DFT results

Calculations on rock salt LaP [No. 225] (-0.75% [001] uniaxial strain) with MACE-MPA-0 (machine-learned potential) yield a volume of 27.6 Å3/atom. When unstrained LaP (Fm-3m) is measured, the volume is 27.18 Å³/atom (diffraction).

Calculations on the calcium oxide CaO with DFT (PBEsol) (remark: without LO-TO splitting) yield a highest phonon wavenumber at q = 0 (without LO–TO splitting) of 276 1/cm. As measured, it has a highest zone-centre phonon of 295 cm⁻¹ (infrared dielectric response).

Calculations on AlRu [P63/mmc] with vdW-DF-cx yield a volume of 13.9 Å3/atom. As measured, AlRu (Pm-3m) has a volume of 13.39 Å³/atom (diffraction).

Calculations on the tantalum tungsten carbide Ta$_3$WC$_2$ [No. 156] with DFT (PBEsol) yield a DOS near E$_F$ (about ±0.2 eV) of 0.298 states/eV per atom, an isotropic shear modulus μ (Hill approximation) of 155.1 GPa, a Hill-averaged Young's modulus of 394.1 GPa, an elastic constant C$_{11}$ of 511.7 GPa, an elastic constant C$_{12}$ of 168.4 GPa and an elastic constant C$_{13}$ of 171.3 GPa.

With DFT (PBEsol), we obtain for thortveitite-type In$_2$Si$_2$O$_7$ an isotropic shear modulus μ (Hill approximation) of 63.28 GPa, a Hill-averaged Young's modulus of 167.9 GPa, a ν (Hill average) of 0.327, a polycrystalline longitudinal sound velocity of 7.027 km/s and a polycrystalline shear wave velocity of 3.564 km/s.

With DFT (PBEsol), we obtain for the aluminum nitride AlN (-2.25% [11$\bar{2}$0] uniaxial strain) a bulk modulus B$_0$ of 212 GPa. Experiment gives unstrained AlN (wurtzite, P63mc) a bulk modulus of 210 GPa (300 K, adiabatic, derived from single-crystal stiffnesses).

With DFT (PBE), we obtain for intermetallic Ti$_2$Cd [No. 139] (remark: doubtful) a mean magnitude of the group velocity on the Fermi surface of 2.470 10⁵ m/s.

Calculations on HfSiC2 [P-4m2] (-0.75% biaxial strain in the (001) plane) with PW91 yield a calculated band-gap energy of 0.00 eV.